DFT results

We ran DFT (PBE) on Pb₃La₃Ca₂I (P6₃/mcm, no. 193) and found that its volume per atom is 33 Å3/atom. We ran DFT (r2SCAN) on Ir₆Os₂HfSc (Amm2, no. 38) and found that its volumetric mass density is 19.35 g/cm^3, its energy relative to the most stable decomposition products is 78 meV atom⁻¹, its cohesive energy of the solid is 7.46 eV per atom and its D(EF) is 0.61 per eV per atom. When MnMgB₂O₅ (P-1, no. 2) is calculated with r2SCAN+U, the heat of formation is -2.7 eV per atom. We ran DFT (r2SCAN) on InAm (P4/mmm, no. 123) and found that its largest atom-resolved magnetic moment is 6.70 Bohr magnetons, its magnetization is 0.00 T, its unsigned degree of spin polarisation at EF is 0.0 % and its energy of the lowest non-ferromagnetic order relative to the ferromagnetic state is -18 meV per magnetic atom. When BeNi₃B₂ (C2/m, no. 12) is calculated with DFT (PBE), the net spin moment is 0.0 μB/atom. We ran hybrid DFT (HSE06) on ScTeBr (Pmmn) and found that its theoretical energy gap is 1.3 eV. We ran DFT (r2SCAN) on MoTlCs₂F₆ (Fm-3m, no. 225) and found that its largest atom-resolved magnetic moment is 1.71 Bohr magnetons, its magnetization is 0.17 T and its energy of the lowest non-ferromagnetic order relative to the ferromagnetic state is 0.0 meV per magnetic atom. We ran r2SCAN+rVV10 on LuZnScTe4 (Imma) and found that its net spin moment is 0.0 μB/atom. When Mo₂K₃Br₉ (P6₃/m, no. 176) is calculated with r2SCAN+rVV10, the volume per atom is 30 Å3/atom. When Mo2K3Br9 (P63/m) is measured, the volume is 30.41 Å³/atom (diffraction). When Mn2RhAl (I4/mmm) is calculated with DFT (r2SCAN), the largest atom-resolved magnetic moment is 3.73 Bohr magnetons, the magnetization is 0.00 T, the unsigned degree of spin polarisation at EF is 0.0 % and the energy of the lowest non-ferromagnetic order relative to the ferromagnetic state is -68.6 meV per magnetic atom. We ran an optimally tuned hybrid with spin-orbit coupling on CuBS2 (I-42d) and found that its theoretical energy gap is 2.9 eV. Experiment gives CuBS2 (I-42d) an optical gap of 3.61 eV (at an unstated temperature, by diffuse reflectance, on a powder). We ran PBE+U on manganese oxyhydroxide (P1, no. 1) and found that its volumetric mass density is 3.71 g/cm^3. Measurements on MnO(OH) (phase not stated) find a density of 4.3 g/cm³.